First-principles data

1. Ba3Ag7In2 (R-3m, no. 166): r2SCAN meta-GGA lowest zone-center optical phonon frequency (negative if imaginary) 38.54 cm⁻¹
2. Sc6As4SeS (C2): DFT (PBEsol) density of states within about 0.4 eV of the Fermi energy 0.324 states/eV per atom, mixing energy relative to Sc3As2Se and Sc3As2S in the C2/c structure 0.780 meV atom⁻¹
3. AuGa (10-10) (P63/mmc, no. 194), 10.0 Å thick layer: HSEsol theoretical band gap Eg 0.00 eV; vs observed: bulk AuGa (B31, Pnma): band gap = 0 eV (a metal, no gap)
4. ordered Ti2Ge0.5Si0.5 (P4/mcc, no. 124), neutral V_Ti defect, 24-atom supercell, elemental reference states: N12 defect formation enthalpy ΔHf 4.24 eV
5. Sc2Ag2C (10-11) (R-3m, no. 166), 11.2 Å thick layer: r2SCAN meta-GGA avg. NN distance rNN 2.456 angstrom, film thickness measured between the outermost atomic centers 9.915 angstrom, smallest interatomic separation 2.177 angstrom
6. V3Mo (Fm-3m, no. 225), Ti_Mo defect, 1 of 8 replaced: r2SCAN meta-GGA density of states within about 0.4 eV of the Fermi energy 1.383 states/eV per atom
7. iron tetraboride (10-10) (P63/mmc, no. 194), 7.4 Å thick layer: PET-OMat-S (machine-learned potential) specific surface energy 2.14 J/m²
8. Ca6S5 (010) (C2/m, no. 12), 6.0 Å thick layer: WC electron affinity χ 2.56 eV
9. Co5CuAl6 (Cmmm, no. 65): EAM (force field) mean atomic volume 13.2 Å³/atom
10. CdI2, neutral Cd vacancy in a sheet, 36-atom cell: DFT (PBEsol) (remark: doubtful: the moment doesn't fit the electron count, so bands are partly filled on this k-mesh) net spin magnetization integrated over the cell 1.75 μB, largest local magnetic moment (spin contribution) 0.129 μB
11. Y2Ni6B (111) (Fm-3m, no. 225), 4.5 Å thick layer: HSE06 hybrid DFT workfunction 3.10 eV
12. AuGeP2 (110) (I-42d, no. 122), 3.9 Å thick layer: r2SCAN+SOC workfunction 5.22 eV
13. VNbO4 (P-421m, no. 113): PET-OMat-S (machine-learned potential) mean atomic volume 11.6 Å³/atom
14. Ba2N2F (010) (C2/c, no. 15), 6.2 Å thick layer: BLYP density of states within about 0.2 eV of the Fermi energy 0.501 states/eV per atom
15. AgNCO (Cmcm, no. 63), neutral N_C defect, supercell of 32 atoms: r2SCAN+D3(BJ)-ATM theoretical widest band gap in the vicinity of the Fermi level 2.389 eV, theoretical electronic gap between occupied and empty levels 0.000 eV; vs observed: undoped AgNCO (Cmcm): optical gap = 4.0 eV (optical)
16. ScAlO3 perovskite (Pnma), (100) surface, 7.8 Å film: mBEEF electron affinity χ 3.23 eV
17. Sr2AuN (P21/m), (110) surface, 8.9 Å film: DFT-LDA (remark: doubtful: the gap is so narrow that the bands may be crossed or inverted) theoretical band gap Eg 0.08 eV
18. ordered MoSe1.5Te0.5 (R3m, no. 160), neutral Mo_Te defect, supercell of 24 atoms: r2SCAN meta-GGA theoretical electronic gap between occupied and empty levels 0.000 eV
19. SrZn2P2 (101) (I4/mmm, no. 139), 11.2 Å thick layer: HISS (remark: doubtful: it includes the strain energy of another functional's geometry) specific surface energy 0.65 J/m²
20. FeRh2In (110) (Fm-3m, no. 225), 6.5 Å thick layer: DFT (PBEsol) net spin moment 1.07 μB per atom
21. LaPt2Zn2 (P2/m, no. 10), Ag_Zn defect, 1 of 12 replaced: HISS density of states within about 0.4 eV of the Fermi energy 0.364 states/eV per atom
22. LaAu2ZnAl2 (C2/m, no. 12), Cd_Au defect, 1 of 8 replaced: r2SCAN meta-GGA energy of substitution 1.39 eV
23. HInO2 (P213), neutral In vacancy, 64-atom cell: DFT (PBEsol) (remark: doubtful: the cell isn't fully relaxed) net spin magnetization integrated over the cell 3 μB, largest local magnetic moment (spin contribution) 0.584 μB
24. Hf2ZrTi5N8 (R3m, no. 160), C_N defect (site 2 of 8), C doping level: 12.5%: r2SCAN+SOC density of states within about 0.4 eV of the Fermi energy 0.361 states/eV per atom